Calculated properties

Q: What does DFT (r2SCAN) give for a Vac_{Sn}[0] center (next to 5 S and 1 Se) in a sheet of Sn3TiS7Se (36-atom simulation cell, with respect to the elemental phases)?
A: The formation energy E_f is 3.53 eV.

Q: What does MACE-MPA-0 (machine-learned potential) give for the (010) surface of Pt2Mo-type VNi2 [Immm] (8.8 Å film)?
A: The surface energy γ is 2.88 J/m^2.

Measurements on Sb4S3Se3 (alloy, Pnma) find a band gap of 1.33 eV (nanostructure, optical absorption).
Q: What does rev-vdW-DF2 give for a Vac_{S}[0] center (site 2 of 6) in Sb4S3Se3 [Pm, no. 6] (40 atoms per supercell)?
A: The calculated largest eigenvalue gap in the neighborhood of the Fermi level is 0.801 eV and the calculated electronic gap between occupied and empty levels is 0.801 eV.

Q: What does r2SCAN+D3(BJ) give for BiSbI6 [R3, no. 146]?
A: The electron effective mass m* is 0.54 m_e.

Task: estimate the PBE+D3(BJ) result for a sheet of skippenite (Bi2Se2Te) [R-3m] (2 layers).
Answer: EA 4.79 eV

Q: What does DFT-PBE give for SrIn2SbP [P63mc]?
A: The volume per atom is 31.0 Å³ per atom.

Q: What does HSE06@PBE give for a sheet of AlGa5Se6 (remark: doubtful)?
A: The EA is 3.42 eV.

Task: estimate the PW91 result for a (111) film of Mg2Sn (about 12 Å thick, with Hg for the outermost Mg).
Answer: electron work function 4.17 eV

Q: What does DFT-PBE give for a (101)-oriented surface of InTe (indium monotelluride) [I4/mcm, no. 140] (5.4 Å thick)?
A: The ionisation energy is 4.62 eV.

Q: What does DFT (LDA) give for a (001)-oriented surface of FeGa3 (iron trigallide) [P4_2/mnm, no. 136] (16.2 Å thick)?
A: The magnetic moment per atom is 0.12 Bohr magnetons per atom.

Task: estimate the DFT-PBEsol result for a slab model of the (001) surface of NiSi (nickel monosilicide) (approximately 11 Å thick, with Ti on the outermost Ni sites).
Answer: N(E) within ~0.2 eV of EF 0.559 states/eV per atom

Q: What does DFT-PBE give for a Pb_{K} center in KAlF4 (potassium tetrafluoroaluminate) [I-4m2, no. 119] (site fraction 1/8)?
A: The substitution energy is 4.50 eV.